First-principles data

When WC-type NNb (+2.25% shear strain between [0001] and [1-100]) is calculated with PET-MAD-S 1.6 (machine-learned potential), the ΔE vs. the undeformed cell is 3.305 meV/atom and the τ$_{shear}$ is 4.390 GPa.
When a two-dimensional structure of ordered W$_{0.5}$Mo$_{0.5}$S$_2$ (+3% uniaxial strain in its plane, at right angles to a shortest lattice vector) is calculated with Stillinger-Weber (force field) (remark: without LO-TO splitting), the highest optical phonon frequency at Γ is 498 cm⁻¹.
When a two-dimensional structure of C (+1.2% uniaxial strain in its plane, at right angles to a shortest lattice vector) is calculated with GGA-PBEsol (remark: doubtful), the workfunction is 4.36 eV.
When Mo$_2$P$_4$ReTa (Pmm2, no. 25) is calculated with r²SCAN, the density of states within about 0.2 eV of the Fermi energy is 0.343 states/eV per atom.
In experiments on unstrained CdS (P63mc), the band gap is 2.4 eV (bulk). We ran DFT-LDA on greenockite (CdS) (-1.6% biaxial strain in the (0001) plane) and found that its computed band-gap energy is 0.80 eV.
In experiments on GeS2 (P21/c), the formation enthalpy is -125 kJ/mol (at 298 K, by fluorine bomb calorimetry). When tetragonal GeS2 (I-42d) is calculated with r²SCAN+D3(BJ) (remark: doubtful: it includes the strain energy of another functional's geometry), the E$_f$ is -0.46 eV/atom.
When Sn4S2SeTe (C2/m) (+1% biaxial strain in the (100) plane) is calculated with r²SCAN, the distance from tellurium to the furthest atom in its first coordination sphere is 3.139 angstrom and the relative change in the (100) interplanar spacing is -1.083 %.
When CN$_3$Ti$_4$ (C2/m, no. 12) (+0.8% uniaxial strain along [100]) is calculated with GGA-PBEsol, the density of states within about 0.2 eV of the Fermi energy is 0.358 states/eV per atom, the ΔE vs. the undeformed cell is 0.842 meV/atom and the stress along the uniaxial loading direction (positive for tension) is 3.717 GPa.
We ran GW (G0W0 from PBE) on NaLi2H3 (P-3m1) (+2% uniaxial strain along [11-20], other dimensions held) and found that its computed lowest direct band-gap energy E$_{dir}$ is 5.849 eV.
When Al$_2$Ge$_2$La (P$\bar{3}$m1, no. 164) (+0.75% biaxial strain in the (0001) plane) is calculated with GGA-PBE, the density of states within about 0.2 eV of the Fermi energy is 0.361 states/eV per atom, the ΔE vs. the undeformed cell is 0.833 meV/atom and the average in-plane stress (tensile positive) is 0.749 GPa.
When β′-AgZn (+0.75% shear strain between [001] and [110]) is calculated with r²SCAN, the density of states within about 0.2 eV of the Fermi energy is 0.233 states/eV per atom, the average Fermi velocity is 14.70 10⁵ m/s, the ΔE vs. the undeformed cell is 0.075 meV/atom and the τ$_{shear}$ is 0.310 GPa.
When cubic perovskite O$_3$PbV (spins ferromagnetic) is calculated with revPBE, the computed band-gap energy is 0.00 eV.
When Fe (Fm-3m) is calculated with GGA-PBE (remark: doubtful), the density of states within about 0.2 eV of the Fermi energy is 1.612 states/eV per atom and the average Fermi velocity is 3.751 10⁵ m/s.
When a two-dimensional structure of PtTe$_2$ (+2.25% uniaxial strain along a shortest lattice vector, other dimensions held) is calculated with PBE0@PBE, the computed band-gap energy is 1.56 eV.
When Al$_3$CuNi$_3$Pt (P4mm, no. 99) is calculated with DFT-LDA, the density of states within about 0.2 eV of the Fermi energy is 0.425 states/eV per atom.
Measurements on unstrained CrSi2 (C40, P6222) find an electron mass of 7 m_e (density-of-states, approximate). We ran DFT-LDA on CrSi$_2$ (P6$_4$22, no. 181) (+1.2% uniaxial strain along [0001]) and found that its electron effective mass m* is 0.77 mₑ.